Calculated properties

Crystal, Symmetry, Case, Theory, Calculated lowest direct bandgap [eV], observed
zinc-blende AlAs, F-43m, "(110) surface, 6.1 Å film", rSCAN, 0.807, "bulk AlAs (zincblende, F-43m): smallest direct gap 3.0 eV"
Hf2ZrS4Te2, No. 12, "ultrathin sheet, layer number N = 1", r2SCAN meta-GGA, 1.438, -
(100) wurtzite-derived magnesium germanium nitride surface, -, 5.5 Å thick film, HSE03, 2.496, "MgGeN2 (Pna21): band gap 4.28 eV (film, optical transmittance)"
CuPt-ordered Ga2PAs, R3m, "(11-20) surface, 5.9 Å film", DFT (PBE), 0.709, "GaP0.5As0.5 (alloy, F-43m): smallest direct gap 2.04 eV (polycrystal, 1e+17 carriers per cm³, 300 K, electroreflectance)"
MgCdZn2O4, No. 8, -, DFT (PBEsol), 0.709, -
(110) calcium oxide surface, -, 6.8 Å thick film, HSE06@PBE, 3.660, "bulk CaO (NaCl structure, Fm-3m): smallest direct gap 6.88 eV (2 K, at X)"
(100) barium metatantalate surface, No. 55, 9.1 Å thick film, HSE06@PBE, 5.316, "bulk BaTa2O6 (tetragonal, P4/mbm): band gap 3.8 eV"
cadmium chloride, No. 166, -, LDA (VWN), 3.296, "band gap 6.4 eV (single crystal, near-normal-incidence reflectance)"
InGa5Se6, No. 8, "ultrathin sheet, layer number N = 1", HSE06@PBE, 2.817, -
sodium cuprate(III), No. 12, "(010) facet, 6.9 Å thick film", WC, 0.508, -
(001) rocksalt rubidium chloride surface, -, 16.4 Å thick film, DFT (PBE), 4.824, "bulk RbCl (rocksalt, Fm-3m): band gap 8.2 eV (80 K, direct, Γ15(3/2)-Γ1 interband threshold, optical absorption)"
Sn2GeSSe5, Cm, "sheet, 1 layer", DFT-LDA, 0.434, -
GaAlAsSb, Cm, "(010) surface, 6.3 Å film", DFT (PBE), 0.676, -
HfSiO4, Cmmm, "(010) surface, 13.0 Å film", revPBE, 1.583, -
SnBiSbTe4, No. 160, -, HSEsol, 0.446, -
(010) zirconium disulfide surface, No. 14, 12.7 Å thick film, PBE0@PBE, 2.736, -
orthorhombic tridymite (silica), No. 20, -, GLLB-SC, 9.966, "SiO2 (P42/mnm): optical gap 8.75 eV (single crystal, 290 K, optical absorption threshold)"
GeBi2Te4, No. 160, "ultrathin sheet, layer number N = 1", HSE06 hybrid DFT, 0.879, bulk GeBi2Te4 (R-3m): band gap 0.2 eV
boron phosphide, No. 194, "ultrathin sheet, 2L", HSE06 hybrid DFT, 0.835, "BP (F-43m): smallest direct gap 4.25 eV (film, photo- and electroreflectance)"
Ga2AlAs3, No. 44, -, r2SCAN meta-GGA, 1.454, -
rosiaite (lead metaantimonate), -, "(11-20) facet, 10.8 Å thick film", WC, 2.180, -
(001) magnesium metasilicate surface, No. 12, 5.5 Å thick film, DFT-LDA, 2.761, "bulk MgSiO3 (enstatite, Pbca): band gap 8.8 eV (300 K, normal-incidence specular reflectance)"
(10-11) T2-MgAl2C2 surface, -, 5.2 Å thick film, HSE06@PBE, 2.273, -
gamma-indium monoselenide, -, "ultrathin sheet, 2L", HSE06@PBE, 1.681, "bulk InSe (rhombohedral, R3m): smallest direct gap 1.35 eV"
(11-20) InGa2PAs2 surface, No. 156, 4.0 Å thick film, HSE06 hybrid DFT, 2.546, -
(11-20) MgBe2As2 surface, No. 164, 7.5 Å thick film, r2SCAN meta-GGA, 1.575, -
NaSb, No. 14, -, HSE06@PBE, 1.083, "band gap 0.8 eV (monoclinic, approximate)"
(110) MgHfN2 surface, No. 122, 3.4 Å thick film, HSE06@PBE, 2.359, -
BiSbSeTe2, No. 160, "ultrathin sheet, 2L", PBEsol+D3, 0.454, -
CdBeSeTe, No. 156, -, DFT-LDA, 1.012, -
(100) TaVO5 surface, No. 31, 9.4 Å thick film, revPBE, 1.662, -
(001) magnesium oxide surface, -, 17.0 Å thick film, HSE06 hybrid DFT, 4.984, "bulk MgO (Fm-3m): band gap 7.67 eV (ground-state structure, not zinc-blende)"